Computed values

compound	space group	system	theory	remark	result	lab value
Mo2SiGe3	Pm	P = 10 GPa	TPSS	-	DOS near EF (about ±0.4 eV) 0.119 states/eV per atom	-
Hf3CN2	P-3m1	in the Ti3CN2 lattice	DFT (PBEsol)	-	DOS near EF (about ±0.4 eV) 0.206 states/eV per atom	-
ZnSn6S7	I-4m2	in the Cd6ZnS7 lattice	DFT-LDA	-	DOS near EF (about ±0.4 eV) 0.390 states/eV per atom	-
TaFeBa2O6	P4/mmm	ferromagnetic configuration	DFT (PBEsol)	-	DOS near EF (about ±0.4 eV) 0.172 states/eV per atom; spin polarization near the Fermi level -49.85 %; max. atomic spin moment ms 3.587 Bohr magnetons	-
Bi2NiFe	Cmmm	-	DFT (PBEsol)	-	DOS near EF (about ±0.4 eV) 0.834 states/eV per atom; spin polarization near the Fermi level -30.37 %; max. atomic spin moment ms 2.397 Bohr magnetons	-
CGeSi10	Cm	-	DFT-LDA	-	DOS near EF (about ±0.4 eV) 0.071 states/eV per atom	-
HfZrVN3	P3m1	-	DFT (PBE)	doubtful	DOS near EF (about ±0.4 eV) 0.544 states/eV per atom	-
MgVPCl	P4/mmm	-0.75% biaxial strain in the (001) plane	DFT (PBE)	doubtful	DOS near EF (about ±0.4 eV) 0.655 states/eV per atom	-
Mo2WN3	P-6m2	-	SCAN	-	DOS near EF (about ±0.4 eV) 0.446 states/eV per atom	-
In9MgLa2	P-3m1	-3% equibiaxial strain in (0001)	DFT (PBE)	-	DOS near EF (about ±0.4 eV) 0.461 states/eV per atom; strain energy Es 18.05 meV/atom; average in-plane normal stress (+ tensile, − compressive) -3.849 GPa	-
Al8NiCuTa2	P4/mmm	-	DFT (PBE)	-	DOS near EF (about ±0.4 eV) 0.486 states/eV per atom	-
MoWN2	P3m1	+2.4% biaxial (0001) strain at constant perpendicular cell length	DFT (r2SCAN)	-	DOS near EF (about ±0.4 eV) 0.719 states/eV per atom	-
Ni3CoSi8	C2/m	+2% biaxial (100) strain at constant perpendicular cell length	DFT (PBEsol)	-	DOS near EF (about ±0.4 eV) 0.225 states/eV per atom; strain energy Es 11.79 meV/atom; average in-plane normal stress (+ tensile, − compressive) 7.127 GPa	-
Ge2As2Te5	P3m1	P3m1 order with 14% unlike pairs	rev-vdW-DF2	-	DOS near EF (about ±0.4 eV) 0.288 states/eV per atom; E − E(P-3m1 order, 29% unlike pairs) 7.905 meV/atom	-
CrN	I4/mmm	under uniaxial strain of +1% in the [001] direction	revPBE	doubtful	DOS near EF (about ±0.4 eV) 0.520 states/eV per atom	-
Ta2SSe3	R3m	-	DFT-LDA	doubtful: the average over energy may be far from the value at the Fermi level itself, and can even change the other way	DOS near EF (about ±0.4 eV) 0.631 states/eV per atom	-
Ge	I4/mmm	started as I4/mmm	DFT (PBE)	-	DOS near EF (about ±0.4 eV) 0.446 states/eV per atom	-
SnMnCaO4	Imma	under uniaxial strain of +1% in the [100] direction	DFT-LDA	doubtful	DOS near EF (about ±0.4 eV) 0.153 states/eV per atom; spin polarization near the Fermi level 57.03 %	-
Ti2NbCo4Al5	Pm	-1.5% biaxial strain in the (100) plane	DFT (r2SCAN)	-	DOS near EF (about ±0.4 eV) 0.705 states/eV per atom	-
Cr2As	P4/nmm	-1% equibiaxial strain in (001)	DFT (PBE)	-	DOS near EF (about ±0.4 eV) 0.869 states/eV per atom; max. atomic spin moment ms 1.235 Bohr magnetons	unstrained Cr2As (P4/nmm): ordered moment 0.4 μB (for Cr, neutron diffraction)
Bi6GaIn5	P-4m2	-0.75% equibiaxial strain in (100)	DFT (PBEsol)	doubtful	DOS near EF (about ±0.4 eV) 0.277 states/eV per atom; strain energy Es 0.846 meV/atom	-
Fe4MnV	P-6m2	+3% equibiaxial strain in (0001)	DFT (PBEsol)	doubtful: the average over energy may be far from the value at the Fermi level itself, and can even change the other way	DOS near EF (about ±0.4 eV) 1.329 states/eV per atom; spin polarization near the Fermi level -1.30 %	-
WMo2ReS8	P-6m2	+2.4% biaxial strain in the (0001) plane	DFT (r2SCAN)	-	DOS near EF (about ±0.4 eV) 0.256 states/eV per atom	-
ScBP2	Amm2	P = 12 GPa	TPSS	-	DOS near EF (about ±0.4 eV) 0.221 states/eV per atom	-